ordered Ba₀.₅Ca₀.₅HfO₃ (I4̄2m) / PBE / formation energy -3.35 eV/atom
rock-salt SrSe, at 4 GPa / PBE / mean atomic volume 28.7 Å3/atom [measured: SrSe (Fm-3m) at ambient pressure: volume 30.23 Å³/atom (diffraction)]
ScInO₃ (R32) / r²SCAN / average electron effective mass 0.37 m0
Rb₂CdSnIBr₅ (Pmmm) / revPBE+D3(BJ) / electronic density of states near the Fermi level (within about 0.2 eV) 0.021 states/eV per atom
Hf₂ZrCN₂ (Imm2) / PET-OMAD-S (machine-learned potential) / VRH shear modulus G 157.6 GPa / aggregate Young's modulus Y (VRH) 388.5 GPa
YScIn₂N₄ (C2) / PET-OMat-S (machine-learned potential) / bulk modulus K 159 GPa
Pd₂RuCoGe₂ (P6̄m2) / PBEsol / mean atomic volume 13.5 Å3/atom
InGaAlAs₃ (Pmm2) / PBEsol / mean atomic volume 24.6 Å3/atom
Sr₂CuO₄ (I4/mmm) / PBEsol / calculated band gap 0.00 eV
ordered CdS₀.₆Te₀.₄ (R3m) / PBE (remark: without LO-TO splitting) / top zone-centre optical mode 271 cm-1
Ti₃V₂S₂Se₈ (P3m1) / r²SCAN / magnetization M 0.14 Bohr magnetons per atom
ordered Cd₀.₂₅Mg₀.₇₅O (P3m1) / PBE / formation energy -2.18 eV/atom
Ge4SSe2Te (Pm), Pm order with 22% unlike pairs / rev-vdW-DF2 / calculated band gap 0.68 eV
cubic Ba₂BiTaO₆ / HSE06+D3(BJ)-ATM / calculated minimum direct band gap 3.672 eV [measured: Ba2BiTaO6 (R-3): band gap 3.2 eV (film, 40 nm, optical absorption)]
BiVO4 (Pbcn) / PET-OMat-S (machine-learned potential) / mean atomic volume 13.8 Å3/atom [measured: volume 13.44 Å³/atom (diffraction)]
SrHfMn₂Ga₁₀ (Pmmm), +2.4% biaxial strain in the (001) plane / PBEsol / electronic density of states near the Fermi level (within about 0.4 eV) 0.634 states/eV per atom